Computed values

According to a Pourbaix diagram (r2SCAN+rVV10, with tabulated energies of ions and oxides), Mo3TeS3 in R-3 has an atomic fraction lost to dissolution or gas evolution at pH 0 and 0 V (excluding O and H) of 21 % and a volume of oxygen-bearing solid decomposition products relative to the original volume at 0 V and pH 0 of 0.0.
At the a Pourbaix diagram (r2SCAN, with tabulated energies of ions and oxides) level, TlMo3S3 in P63/m shows an atomic fraction lost to dissolution or gas evolution at pH 0 and 0 V (excluding O and H) of 36 %, a volume of oxygen-bearing solid decomposition products relative to the original volume at 0 V and pH 0 of 0.0 and a Pourbaix decomposition energy at pH 0 and 0 V of 0.41 eV per atom.
According to a Pourbaix diagram (r2SCAN+D4, with tabulated energies of ions and oxides), MoTeSe in P2$_{1}$/m has an atomic fraction lost to dissolution or gas evolution at pH 0 and 0 V (excluding O and H) of 67 % and a volume of oxygen-bearing solid decomposition products relative to the original volume at 0 V and pH 0 of 0.0.
At the a Pourbaix diagram (r2SCAN, with tabulated energies of ions and oxides) level, NiTeSe in P3m1 shows an atomic fraction lost to dissolution or gas evolution at pH 0 and 0 V (excluding O and H) of 67 %, a volume of oxygen-bearing solid decomposition products relative to the original volume at 0 V and pH 0 of 0.0 and a Pourbaix decomposition energy at pH 0 and 0 V of 0.17 eV per atom.
According to a Pourbaix diagram (r2SCAN+D4, with tabulated energies of ions and oxides), MoTeS in I-4m2 has an atomic fraction lost to dissolution or gas evolution at pH 0 and 0 V (excluding O and H) of 67 % and a volume of oxygen-bearing solid decomposition products relative to the original volume at 0 V and pH 0 of 0.0.
At the a Pourbaix diagram (r2SCAN, with tabulated energies of ions and oxides) level, PbMo$_{6}$Se$_{6}$S$_{2}$ in P1 shows an atomic fraction lost to dissolution or gas evolution at pH 0 and 0 V (excluding O and H) of 20 %, a volume of oxygen-bearing solid decomposition products relative to the original volume at 0 V and pH 0 of 0.0 and a Pourbaix decomposition energy at pH 0 and 0 V of 0.26 eV per atom.